PBEsol gives the (010) surface of CsKZnSn [Ama2] (12.3 Å film) (remark: doubtful) a WF of 2.24 eV.
optB88-vdW gives neutral interstitial Nb (Nb_i) in rhombohedral NbBiBa2O6 [R3] (30-site supercell) a calculated widest DOS gap near the Fermi level EF of 1.608 eV and a calculated energy separation between the highest filled and lowest empty states of 0.000 eV. When NbBiBa2O6 (double perovskite, R-3) is measured, the band gap is 2.8 eV (film, 300 K, UV-vis-NIR absorption).
BLYP predicts that Ti-site Sn (Sn_Ti) in cubic Cr2Ti [Fd-3m] (1 in every 8 substituted) has a mean density of states in a window of roughly ±0.4 eV centred on EF of 0.852 states/eV per atom.
r²SCAN predicts that orthorhombic Pb5InCu4Ti6 [Amm2] (remark: doubtful: the cell and its end members may not have kept one structure) has a ΔH_mix relative to Ti3Cu2In3 (P-62m) and Ti3Cu2Pb3 (P-62m) of 3.958 meV/atom.